Simulation summary

chalcopyrite CdGeP2 (I-42d), Pb substituting for Ge, 1 in 8; DD-RSH-CAM; theoretical max. energy gap near EF: 1.282 eV; theoretical energy separation between the highest filled and lowest empty states: 1.282 eV [experimental value: undoped CdGeP2 (I-42d): band gap = 1.72 eV]
Ge2LaMgPt (I-4m2), neutral La vacancy (V(La)), cell size N_atoms = 25; r²SCAN+SOC; density of states within about 0.4 eV of the Fermi energy: 0.311 states/eV per atom
Cr8TiV3 (P-4m2); MACE-MPA-0 (machine-learned potential); mean atomic volume: 12.8 Å3/atom
Au8Cu (I4/mmm); r²SCAN+D3(BJ); density of states within about 0.4 eV of the Fermi energy: 0.262 states/eV per atom
MgAg2Cu, (110) film, about 11 Å thick, with Au for the outermost Ag; DFT-PBEsol; density of states within about 0.2 eV of the Fermi energy: 0.304 states/eV per atom
Ge2HfTi2 (P4/mbm); hybrid DFT (HSE06); density of states within about 0.2 eV of the Fermi energy: 0.547 states/eV per atom
Hf3ZrFe4 (P4/mmm), (110) surface, 6.6 Å film; DFT (r2SCAN) (remark: doubtful); density of states within about 0.2 eV of the Fermi energy: 1.006 states/eV per atom
Ga2InTe3 (C2/m), 2D sheet, layer number N = 1; PET-OMAD-S+D3(BJ) (machine-learned potential); cleavage energy Ecl: 0.50 J/m2
BaHOCl (Pnma), (010) surface, 9.5 Å film; DFT-PBEsol; ionization potential: 5.70 eV
Ag4Zn3Zr2 (001) surface (Fmmm), film thickness 6.7 Å; DFT (r2SCAN); E_vac − EF: 4.41 eV
MgHg2S3 (Cmc21); DFT-PBEsol; incompressibility: 59 GPa
Mn2Na3O6Sb (C2/m); DFT-PBEsol; max. atomic spin moment ms: 4.237 Bohr magnetons
Ge-III (100) surface, H-passivated thin film, t = 14.8 Å; hybrid DFT (HSE06); ionization potential: 5.15 eV
FeNiB2 (P21/m), (010) surface, 6.0 Å film; DFT-PBEsol; mean nearest-neighbour distance: 1.918 Å; film thickness (nucleus to nucleus): 4.432 Å; shortest interatomic distance d_min: 1.760 Å
Br2ClHK4 (P2/m), S at the Cl position (S(Cl)), 1 out of 4; rMS-RPBEl (remark: doubtful: it includes the strain energy of another functional's geometry); ΔE_sub: 3.08 eV
PSb3Te4Y8 (R-3m), neutral Y vacancy (V(Y)) (next to 1 P, 2 Sb and 3 Te), relative to the pure elements, supercell of 32 atoms; DFT (r2SCAN); formation energy E_f: 2.04 eV